face-centered cubic iridium / GGA-PBEsol / V/N: 14.0 Å^3/atom [observed: volume 14.15 Å³/atom (diffraction)]
C15 LuAl₂ / GGA-PBEsol / V/N: 18.9 Å^3/atom
zinc-blende GaN (F-43m), +2% biaxial strain in the (001) plane / HSE06@PBE / calculated band gap Eg: 2.76 eV [observed: unstrained GaN (zincblende, F-43m): band gap 3.24 eV (300 K, direct)]
monoclinic Mg₂GeSnN₄ (Pc), +2% biaxial strain parallel to (001) / GGA-PBEsol / harmonic mean of the directional hole effective masses: 0.489 m₀